DFT results

When PbSnGe$_2$ (space group No. 26) ((001) plane strained biaxially by +0.8%) is calculated with r²SCAN, the lattice constant a is 4.427 Å, the lattice constant b is 7.680 Å, the lattice constant c is 7.211 Å, the density is 6.382 g/cm³, the mean distance to the nearest neighbour is 2.688 Å and the shortest distance from Sn to its first shell of neighbours is 2.666 Å.
We ran r²SCAN on Mg3Zn2O5 (space group R-3m) (at 4 GPa) and found that its lattice constant a is 2.972 Å, its lattice constant c is 36.28 Å, its density is 5.091 g/cm³, its mean distance to the nearest neighbour is 2.089 Å, its shortest distance from Mg to its first shell of neighbours is 2.077 Å and its longest distance from Mg to its first shell of neighbours is 2.093 Å.
We ran rVV10 on α-oxygen (space group No. 12) (at 3 GPa) and found that its lattice constant a is 3.826 Å, its lattice constant b is 4.855 Å, its lattice constant c is 3.085 Å and its density is 1.997 g/cm³. Experimentally, O2 (α, C2/m) at ambient pressure has a density of 1538 kg/m³.
We ran r²SCAN on AgRhMg$_4$ (space group No. 123) and found that its lattice constant a is 3.263 Å, its lattice constant c is 10.13 Å, its density is 4.744 g/cm³, its mean distance to the nearest neighbour is 2.761 Å, its shortest distance from Rh to its first shell of neighbours is 2.693 Å and its longest distance from Rh to its first shell of neighbours is 2.693 Å.
When ordered Ba$_2$Se$_{0.5}$S$_{2.5}$ (space group No. 8) is calculated with r²SCAN, the lattice constant a is 8.913 Å, the lattice constant b is 8.298 Å, the lattice constant c is 8.190 Å, the density is 4.324 g/cm³, the mean distance to the nearest neighbour is 2.755 Å and the β of the conventional cell is 90.62 °.
We ran r²SCAN on delafossite AgAlO2 (space group R-3m) (-0.8% biaxial strain in the (0001) plane) and found that its lattice constant a is 2.856 Å, its lattice constant c is 18.42 Å, its density is 6.387 g/cm³, its mean distance to the nearest neighbour is 1.959 Å, its shortest distance from O to its first shell of neighbours is 1.908 Å and its longest distance from O to its first shell of neighbours is 2.110 Å. As measured, unstrained AgAlO2 (R-3m) has a = 2.89, c = 18.27 Å.
When 1T-tantalum diselenide (uniaxially strained by -1.6% along [11$\bar{2}$0]) is calculated with r2SCAN+D3(BJ), the lattice constant a is 3.477 Å, the lattice constant c is 6.299 Å, the density is 8.619 g/cm³, the mean distance to the nearest neighbour is 2.584 Å, the shortest distance from Ta to its first shell of neighbours is 2.584 Å and the longest distance from Ta to its first shell of neighbours is 2.591 Å. When unstrained TaSe2 (1T, P-3m1) is measured, a = 3.477, c = 6.272 Å and the density is 8.569 g/cm³.
When Cs2PbF6 (space group P-3m1) is calculated with r²SCAN, the lattice constant a is 6.429 Å, the lattice constant c is 5.001 Å, the density is 5.446 g/cm³, the mean distance to the nearest neighbour is 2.306 Å, the shortest distance from F to its first shell of neighbours is 2.080 Å and the longest distance from F to its first shell of neighbours is 2.080 Å.
When CuYOS (space group No. 129) (at 5 GPa) is calculated with HSE, the lattice constant a is 3.768 Å, the lattice constant c is 8.185 Å, the density is 5.729 g/cm³, the mean distance to the nearest neighbour is 2.288 Å and the mean distance from the S site to its 4 nearest neighbours is 2.380 Å.
We ran GGA-PBEsol on WC-type niobium mononitride and found that its lattice constant a is 2.935 Å, its lattice constant c is 2.857 Å, its density is 8.331 g/cm³ and its mean distance to the nearest neighbour is 2.216 Å. When NbN (P-6m2) is measured, a = 2.95, c = 2.772 Å (WC type, N-deficient, NbN0.80-NbN0.90). When NbN (B1 (NaCl), Fm-3m) is measured, the density is 8.43 g/cm³.
When MgCd3Te4 (space group Pmm2) is calculated with HSE, the lattice constant a is 4.628 Å, the lattice constant b is 9.248 Å, the lattice constant c is 6.530 Å, the density is 5.181 g/cm³, the mean distance to the nearest neighbour is 2.820 Å and the shortest distance from Te to its first shell of neighbours is 2.801 Å.
We ran HSE on AuAg$_2$NaS$_2$ (space group No. 12) and found that its lattice constant a is 11.37 Å, its lattice constant b is 5.495 Å, its lattice constant c is 5.450 Å, its density is 4.902 g/cm³, its mean distance to the nearest neighbour is 2.506 Å and its mean distance from Na to its 18 nearest neighbours is 3.932 Å.
We ran r²SCAN on Cu$_4$ScMg (space group No. 216) (uniaxially strained by +1% along [111]) and found that its lattice constant a is 7.015 Å, its density is 6.225 g/cm³, its mean distance to the nearest neighbour is 2.610 Å, its shortest distance from Cu to its first shell of neighbours is 2.461 Å, its longest distance from Cu to its first shell of neighbours is 2.501 Å and its mean transverse strain is -0.224 %.
We ran r²SCAN on Zn$_3$CdSe$_3$Te (space group No. 156) (uniaxially strained by +1.5% along [11$\bar{2}$0]) and found that its lattice constant a is 4.134 Å, its lattice constant c is 13.77 Å, its density is 5.428 g/cm³, its mean distance to the nearest neighbour is 2.514 Å, its shortest distance from Cd to its first shell of neighbours is 2.630 Å and its longest distance from Cd to its first shell of neighbours is 2.745 Å.
We ran r²SCAN on calcium ferrite-type strontium indate and found that its lattice constant a is 9.847 Å, its lattice constant b is 3.275 Å, its lattice constant c is 11.54 Å, its density is 6.806 g/cm³, its mean distance to the nearest neighbour is 2.225 Å and its shortest distance from In to its first shell of neighbours is 2.146 Å. As measured, it has a = 9.809, b = 3.265, c = 11.449 Å (diffraction, on the paper's own axes).
When Sr$_3$SSe$_2$ (space group No. 71) is calculated with r²SCAN, the lattice constant a is 4.378 Å, the lattice constant b is 6.203 Å, the lattice constant c is 13.15 Å, the density is 4.212 g/cm³, the mean distance to the nearest neighbour is 3.074 Å and the mean distance from Sr to its 6 nearest neighbours is 3.099 Å.
We ran HSE on BaSiF6 (space group R-3m) and found that its lattice constant a is 7.254 Å, its lattice constant c is 7.018 Å, its density is 4.353 g/cm³, its mean distance to the nearest neighbour is 1.834 Å, its shortest distance from Ba to its first shell of neighbours is 2.826 Å and its longest distance from Ba to its first shell of neighbours is 2.860 Å. Experimentally, it has a = 7.18, c = 7.01 Å (TlSbF6 type) and a density of 4.3 g/cm³.
When AlIn$_2$ScN$_4$ (space group No. 38) (at 4 GPa) is calculated with r²SCAN, the lattice constant a is 3.372 Å, the lattice constant b is 6.838 Å, the lattice constant c is 9.425 Å, the density is 5.465 g/cm³, the mean distance to the nearest neighbour is 1.992 Å and the shortest distance from Sc to its first shell of neighbours is 2.036 Å.
We ran HSE on CdCu$_2$SiS$_4$ (space group No. 31) and found that its lattice constant a is 7.641 Å, its lattice constant b is 6.509 Å, its lattice constant c is 6.270 Å, its density is 4.216 g/cm³, its mean distance to the nearest neighbour is 2.235 Å and its mean distance from Si to its 4 nearest neighbours is 2.139 Å. Measurements on CdCu2SiS4 (Pmn21) find a = 7.6, b = 6.48, c = 6.25 Å (diffraction, on the paper's own axes) and a density of 4.2621 g/cm³ (low-temperature, orthorhombic, X-ray density).
When YCdRbBr$_5$Cl (space group No. 1) (uniaxially strained by +2% along [001]) is calculated with r²SCAN, the lattice constant a is 7.082 Å, the lattice constant b is 7.113 Å, the lattice constant c is 7.659 Å, the density is 3.554 g/cm³, the mean distance to the nearest neighbour is 2.794 Å and the shortest distance from Y to its first shell of neighbours is 2.631 Å.
When Cu$_2$CaBaSi$_2$ (space group No. 164) is calculated with r²SCAN, the lattice constant a is 4.099 Å, the lattice constant c is 9.264 Å, the density is 4.442 g/cm³ and the mean distance to the nearest neighbour is 2.677 Å.
When Hf2NbS3Te3 (space group P3m1) is calculated with rVV10, the lattice constant a is 3.725 Å, the lattice constant c is 19.20 Å, the density is 6.683 g/cm³ and the mean distance to the nearest neighbour is 2.704 Å.
When InNa$_3$I$_2$Cl$_4$ (space group No. 2) ((001) plane strained biaxially by +1%) is calculated with HSE, the lattice constant a is 7.319 Å, the lattice constant b is 7.375 Å, the lattice constant c is 7.362 Å, the density is 3.164 g/cm³, the mean distance to the nearest neighbour is 2.707 Å and the shortest distance from Cl to its first shell of neighbours is 2.576 Å.
We ran HSE on yttrium niobate (space group No. 13) (uniaxially strained by -2.4% along [100]) and found that its lattice constant a is 4.973 Å, its lattice constant b is 5.479 Å, its lattice constant c is 5.328 Å, its density is 5.649 g/cm³, its mean distance to the nearest neighbour is 1.951 Å and its shortest distance from O to its first shell of neighbours is 1.841 Å. In experiments on unstrained YNbO4 (C2/c), the density is 5.52 g/cm³.